Computed values

Formula; Space group; experiment; Method; Remark; Isotropic shear modulus [GPa]; Effective isotropic Young modulus Y [GPa]; ν_iso; Single-crystal elastic constant C11 [GPa]; Single-crystal elastic constant C12 [GPa]; Single-crystal elastic constant C13 [GPa]
D024 TiNi3; -; -; vdW-DF-cx; -; 108; 276; 0.284; 369; 146; 123
Ni3Sn4; C2/m, #12; shear modulus 45 GPa, Young's modulus 133.3 GPa (298 K), Poisson's ratio 0.33 (static compression test); optB88-vdW; -; 45.0; 117; 0.299; 170; 64.9; 59.1
TbPO4; I4_1/amd, #141; -; HSE06+D3; -; 65.5; 173; 0.320; 304; 31.5; 103
rock-salt LaTe; -; -; PBE0; -; 21.7; 58.1; 0.341; 153; 15.4; 15.4
eitelite Na2Mg(CO3)2; -; -; rev-vdW-DF2; -; 38.9; 98.8; 0.271; 176; 47.2; 31.7
pyrope garnet Mg3Al2Si3O12; -; shear modulus 90 GPa (garnet), Poisson's ratio 0.28 (pyrope garnet), C11 296.2 GPa (pyrope, garnet, single crystal, 298 K), C12 111.1 GPa (single crystal, Brillouin spectroscopy); vdW-DF-cx; -; 89.4; 227; 0.271; 286; 105; 105
gamma-CuBr; -; C11 43.5 GPa, C12 34.9 GPa; r²SCAN+rVV10; -; 10.5; 29.6; 0.408; 61.0; 49.7; 49.7
bixbyite In2O3; Ia-3; In2O3 (phase not stated): Young's modulus 160.03 GPa (film, 298 K, crystallised by plasma bombardment at -800 V bias, on glass, 30 nm indentation depth, nanoindentation); rVV10; -; 55.5; 148; 0.329; 218; 107; 107
KPb2Cl5; P2_1/c, #14; shear modulus 11.1 GPa (G55, approximate), Young's modulus 29.9 GPa (single crystal, E1, along axis 1, approximate); optB86b-vdW; it relaxed far from the starting structure; 12.5; 32.6; 0.301; 46.1; 22.5; 22.6
ZrSi2; Cmcm, #63; Young's modulus 234.8 GPa (orthorhombic), Poisson's ratio 0.22; DFT (PBE); -; 95.2; 228; 0.198; 235; 76.5; 87.5
CaF2; Fm-3m, #225; shear modulus 42 GPa (cubic, 293 K, polycrystal average from single-crystal data), Young's modulus 110 GPa, Poisson's ratio 0.29 (cubic, polycrystal, 293 K), C11 164.94 GPa (fluorite, single crystal, 295.5 K, adiabatic), C12 46 GPa (293 K); AM05; -; 40.3; 104; 0.287; 160; 41.4; 41.4
La3S4; I-43d; -; BEEF-vdW; -; 27.7; 73.3; 0.325; 108; 50.6; 50.6